Computed values

We ran LDA (VWN) on beta-GaSe (-1% uniaxial strain along [0001]) and found that its computed energy gap is 0.72 eV. In the lab, unstrained GaSe (P63/mmc) shows a band gap of 2.0 eV.
We ran PBEsol on rhombohedral Ga3Se3S (R-3m, no. 166) and found that its computed energy gap is 0.00 eV.
We ran OFR2 on rhombohedral H4GeNBr3 (R3, no. 146) and found that its computed energy gap is 2.27 eV.
We ran HSE06 on beta-Al2TiO5 and found that its computed energy gap is 4.84 eV.
When C14H20MnN2S10 (P-1) is calculated with rVV10, the computed energy gap is 1.18 eV.
When tetragonal Hf-Pd-Ag compound HfPdAg (I4mm, no. 107) (+1% uniaxial strain along [110], other dimensions held) is calculated with r2SCAN+rVV10, the computed energy gap is 0.00 eV.
When trigonal Hf2ZrSn2S10 (hafnium zirconium tin sulfide) (P-3m1, no. 164) is calculated with TASK, the computed energy gap is 1.75 eV.
When triclinic C10H6S2 (P-1, no. 2) (at 1 GPa) is calculated with GW (G0W0 from r2SCAN), the computed energy gap is 4.27 eV.
When monoclinic SrGaTaO5 (strontium gallium tantalum oxide) (C2/c, no. 15) (+1.5% uniaxial strain along [010]) is calculated with DD-RSH-CAM, the computed energy gap is 6.47 eV.
We ran TASK on monoclinic Mo3S4Se2 (Cm, no. 8) and found that its computed energy gap is 1.25 eV.
When rhombohedral RbCuF6 (rubidium copper fluoride) (R-3m, no. 166) (on the lattice of RbAgF6) is calculated with HSE06, the computed energy gap is 2.58 eV.
We ran PBEsol on monoclinic ordered CuInS1.5Te0.5 (C2, no. 5) (at 4 GPa) and found that its computed energy gap is 0.15 eV.